LaMgCo4 (F-43m); r²SCAN; largest local moment: 1.65 μ_B; magnetisation μ_0M: 0.68 T; magnitude of the spin polarization at the Fermi level: 77 %; energetic preference for ferromagnetism over the lowest-lying alternative ordering: 20 meV per magnetic atom
MnPdF4 (P2/c); r²SCAN+U; largest local moment: 4.16 μ_B; magnetisation μ_0M: 0.44 T; energetic preference for ferromagnetism over the lowest-lying alternative ordering: 15 meV per magnetic atom
Sr2Mn9Sn8 (Cm); r²SCAN (remark: the magnetic order is undecided); largest local moment: 3.89 μ_B; magnetisation μ_0M: 0.10 T; magnitude of the spin polarization at the Fermi level: 20 %; energetic preference for ferromagnetism over the lowest-lying alternative ordering: -38 meV per magnetic atom
CaFeN (P42/mmc); r²SCAN; largest local moment: 2.24 μ_B; magnetisation μ_0M: 0.00 T; magnitude of the spin polarization at the Fermi level: 0.0 %; energetic preference for ferromagnetism over the lowest-lying alternative ordering: -387 meV per magnetic atom
Ta3Fe2Si3 (P63/mcm); GGA-PBE; largest local moment: 1.73 μ_B; magnetisation μ_0M: 0.00 T; magnitude of the spin polarization at the Fermi level: 0.0 %; energetic preference for ferromagnetism over the lowest-lying alternative ordering: -38 meV per magnetic atom
MoOCl2 (molybdenum oxide dichloride) (#12); r²SCAN+rVV10; largest local moment: 0.33 μ_B; magnetisation μ_0M: 0.00 T; magnitude of the spin polarization at the Fermi level: 0.0 %; energetic preference for ferromagnetism over the lowest-lying alternative ordering: -4 meV per magnetic atom
ThMn2Si2 (I4/mmm); r²SCAN; largest local moment: 3.35 μ_B; magnetisation μ_0M: 0.00 T; magnitude of the spin polarization at the Fermi level: 0.0 %; energetic preference for ferromagnetism over the lowest-lying alternative ordering: -106 meV per magnetic atom [lab value: ordered moment = 1.75 μB (tetragonal, for Mn)]
PbMn15O16 (#121); r²SCAN+U; largest local moment: 4.00 μ_B; magnetisation μ_0M: 0.13 T; energetic preference for ferromagnetism over the lowest-lying alternative ordering: -163 meV per magnetic atom
KCuCoF6 (#129); r²SCAN+U; largest local moment: 3.07 μ_B; magnetisation μ_0M: 0.00 T; energetic preference for ferromagnetism over the lowest-lying alternative ordering: -125 meV per magnetic atom
NaNi2GeO6 (Cmcm); r²SCAN+rVV10 (remark: the magnetic order is undecided); largest local moment: 0.48 μ_B; magnetisation μ_0M: 0.00 T; magnitude of the spin polarization at the Fermi level: 0.0 %; energetic preference for ferromagnetism over the lowest-lying alternative ordering: 0.0 meV per magnetic atom
MgV2H6 (#139); HSE; largest local moment: 1.55 μ_B; magnetisation μ_0M: 0.00 T; energetic preference for ferromagnetism over the lowest-lying alternative ordering: -211 meV per magnetic atom
rock-salt gadolinium monotelluride; GGA-PBE; largest local moment: 6.87 μ_B; magnetisation μ_0M: 0.00 T; magnitude of the spin polarization at the Fermi level: 0.0 %; energetic preference for ferromagnetism over the lowest-lying alternative ordering: -34 meV per magnetic atom
SrTiGe (#129); GGA-PBE; largest local moment: 0.30 μ_B; magnetisation μ_0M: 0.00 T; magnitude of the spin polarization at the Fermi level: 0.0 %; energetic preference for ferromagnetism over the lowest-lying alternative ordering: -1 meV per magnetic atom
KAgFe4O8 (#160); r²SCAN+U (remark: the magnetic order is undecided); largest local moment: 3.97 μ_B; magnetisation μ_0M: 0.00 T; energetic preference for ferromagnetism over the lowest-lying alternative ordering: -37 meV per magnetic atom
Fe3O5(OH) (#36); r²SCAN+U; largest local moment: 3.74 μ_B; magnetisation μ_0M: 0.00 T; magnitude of the spin polarization at the Fermi level: 0.0 %; energetic preference for ferromagnetism over the lowest-lying alternative ordering: -87 meV per magnetic atom
YMn4Au3 (#129); r²SCAN; largest local moment: 4.36 μ_B; magnetisation μ_0M: 0.01 T; magnitude of the spin polarization at the Fermi level: 1 %; energetic preference for ferromagnetism over the lowest-lying alternative ordering: -155 meV per magnetic atom
Ba3Rh5Ir (#164); r²SCAN; largest local moment: 0.42 μ_B; magnetisation μ_0M: 0.09 T; magnitude of the spin polarization at the Fermi level: 22 %; energetic preference for ferromagnetism over the lowest-lying alternative ordering: 4 meV per magnetic atom
LiMn3O6 (#1); r²SCAN+U; largest local moment: 3.32 μ_B; magnetisation μ_0M: 0.00 T; energetic preference for ferromagnetism over the lowest-lying alternative ordering: -4 meV per magnetic atom
KMn4P3 (#123); r²SCAN; largest local moment: 3.73 μ_B; magnetisation μ_0M: 0.00 T; energetic preference for ferromagnetism over the lowest-lying alternative ordering: -292 meV per magnetic atom
Ti2Be3Ga (R-3m); r²SCAN; largest local moment: 0.84 μ_B; magnetisation μ_0M: 0.00 T; magnitude of the spin polarization at the Fermi level: 0.0 %; energetic preference for ferromagnetism over the lowest-lying alternative ordering: -12 meV per magnetic atom
Tl2CrCl4 (#64); r²SCAN+U (remark: the magnetic order is undecided); largest local moment: 3.46 μ_B; magnetisation μ_0M: 0.23 T; energetic preference for ferromagnetism over the lowest-lying alternative ordering: 0.3 meV per magnetic atom
Li2CrF4 (#124); r²SCAN+U; largest local moment: 2.82 μ_B; magnetisation μ_0M: 0.00 T; energetic preference for ferromagnetism over the lowest-lying alternative ordering: -375 meV per magnetic atom
Li3Ni3NbO8 (C2/m); r²SCAN; largest local moment: 1.61 μ_B; magnetisation μ_0M: 0.00 T; energetic preference for ferromagnetism over the lowest-lying alternative ordering: -7 meV per magnetic atom
Na3CrO4 (#121); r²SCAN+U; largest local moment: 0.79 μ_B; magnetisation μ_0M: 0.00 T; energetic preference for ferromagnetism over the lowest-lying alternative ordering: -2 meV per magnetic atom
UPS (Imma); r²SCAN (remark: the magnetic order is undecided); largest local moment: 2.34 μ_B; magnetisation μ_0M: 0.50 T; magnitude of the spin polarization at the Fermi level: 76 %; energetic preference for ferromagnetism over the lowest-lying alternative ordering: 2 meV per magnetic atom [lab value: UPS (P4/nmm): saturation moment per atom = 0.3467 μB (5 K, spontaneous moment from easy-axis magnetisation); UPS (ZrSiS type, P4/nmm): ordered moment = 1.6 μB (for U)]
NaNi2TeO6 (#146); r²SCAN+rVV10; largest local moment: 1.62 μ_B; magnetisation μ_0M: 0.00 T
Gd2O2Se (I4/mmm); r²SCAN; largest local moment: 6.84 μ_B; magnetisation μ_0M: 0.00 T; energetic preference for ferromagnetism over the lowest-lying alternative ordering: -5 meV per magnetic atom
La2Mn7O10 (I-4m2); r²SCAN+U (remark: the magnetic order is undecided); largest local moment: 4.09 μ_B; magnetisation μ_0M: 0.22 T; energetic preference for ferromagnetism over the lowest-lying alternative ordering: -106 meV per magnetic atom
NbPdP8 (#2); r²SCAN; largest local moment: 0.85 μ_B; magnetisation μ_0M: 0.00 T; magnitude of the spin polarization at the Fermi level: 0.0 %; energetic preference for ferromagnetism over the lowest-lying alternative ordering: -32 meV per magnetic atom
NaLuMnSc2F12 (P3); r²SCAN (remark: the magnetic order is undecided); largest local moment: 4.38 μ_B; magnetisation μ_0M: 0.31 T; energetic preference for ferromagnetism over the lowest-lying alternative ordering: 0.0 meV per magnetic atom
MgMn2As2 (P-4m2); r²SCAN; largest local moment: 4.00 μ_B; magnetisation μ_0M: 0.00 T; energetic preference for ferromagnetism over the lowest-lying alternative ordering: -444 meV per magnetic atom
RbMnFeS3 (C2/m); r²SCAN; largest local moment: 3.63 μ_B; magnetisation μ_0M: 0.00 T; energetic preference for ferromagnetism over the lowest-lying alternative ordering: -498 meV per magnetic atom